DFT (r2SCAN) run on Heusler Pd2MnSn (100) surface, top layer a half-occupied layer of Pd, then MnSn finished: vacuum work function = 4.41 eV
hybrid DFT (HSE06) run on corundum (alumina), C–La complex (CAl–LaAl) (remark: C_Al–La_Al(+3) may not be converged; the host may rearrange around C_Al–La_Al(+3)) finished: ε(+3/+2) − Ev = 0.11 eV, Ec − ε(+3/+2) = 8.00 eV
r2SCAN+rVV10 run on rhombohedral Bi14Te13S8 in R-3, #148 finished: E_exfol = 17.3 meV/Å^2, energy cost per atom of exfoliating a layer = 54 meV/atom, ionisation energy of the monolayer = 5.68 eV
r2SCAN with HSE06 band edges run on clinoenstatite-type magnesium metagermanate, vacancy on the O sublattice (VO), Wyck. 8f, x/a = 0.12, y/b = 0.26, z/c = 0.12 (remark: further charges may be stable) finished: ZPL (e⁻ capture at q = +2) = 2.82 eV, reorganization energy for electron capture by the q = +2 defect = 2.44 eV, ⟨ħω⟩ (e⁻ capture, initial q = +2) = 18 meV, lower bound on the HR factor for electron capture at charge +2 = 136.1, classical CC-diagram barrier to nonradiative electron trapping by a defect of charge +2 = 0.02 eV
r2SCAN+rVV10 run on 3R-molybdenum sulfide selenide in R3m, #160 finished: computed electronic band gap = 0.93 eV; vs measured: MoSeS (Janus 1H monolayer, P3m1): optical gap 1.75 eV (monolayer, 77 K, photoluminescence)
DFT (r2SCAN) run on EuGe2-type calcium disilicide (10-11) surface, top layer Si, then Ca finished: surface formation energy = 0.80 J m-2
r2SCAN+rVV10 run on triclinic MgAl2TeSe3 (001) surface in P1, #1, top layer a half-occupied layer of Al, then 2 Se, from the bulk band edges finished: electron affinity χ = 3.45 eV
r2SCAN+rVV10 run on monoclinic Sn5Se7 (001) surface in C2/m, #12, top layer Se, then Sn finished: average surface energy = 0.25 J m-2, directionally averaged mean tensile surface stress f = 0.2 N/m
DFT (r2SCAN) run on MnAu4 in I4/m, (110) surface, ending in Au over Au and Mn finished: surface formation energy = 1.20 J m-2
hybrid DFT (HSE06) run on B-type Sc2O3 in C2/m, (010) surface, ending in Sc2O3 over Sc2O3, from the bulk band edges finished: electron affinity χ = 0.77 eV
hybrid DFT (HSE06) run on monoclinic HZO (HfZrO4) in Pc, #7, Al–Y complex (AlHf–YZr), ordered alloy structure (remark: the host may rearrange around Al_Hf–Y_Zr(0)) finished: binding energy for (Al_Hf–Y_Zr)[0] from Al_Hf[0] + Y_Zr[0] (positive = bound) = 1.33 eV
DFT (r2SCAN) run on monoclinic La5Nb2O12 in C2/m, #12 finished: minimum Nb–O interatomic distance = 1.96 Å, minimum La–O interatomic distance = 2.42 Å
r2SCAN+rVV10 run on orthorhombic cesium copper tribromide (CsCuBr3) in C2221, #20, (011) facet, top layer a half-occupied layer of Br, then CuBr finished: surface formation energy = 0.26 J m-2
r2SCAN with HSE06 band edges run on monoclinic Ba3As2P4O16 in C2/c, #15, Sn on the As site (SnAs), at the allowed chemical potentials that minimize its formation energy (remark: further charges may be stable) finished: formation energy (charge +1, Fermi level at VBM) = -0.35 eV, formation energy (charge 0, Fermi level at VBM) = 1.99 eV, formation energy (charge -1, Fermi level at VBM) = 4.32 eV
DFT (r2SCAN) run on orthorhombic Gd3Sn7 (110) surface in Cmmm, #65, top layer Sn, then Gd, Sn and Sn and, on the other side, top layer Sn, then Gd, Sn, Sn, Gd, Sn and Sn finished: average surface energy = 0.81 J m-2, directionally averaged mean tensile surface stress f = 1.5 N/m
DFT (r2SCAN) run on delafossite LaCuO2 (01-12) surface in R-3m, #166, top layer O, then LaCu, from the bulk band edges finished: electron affinity χ = 1.72 eV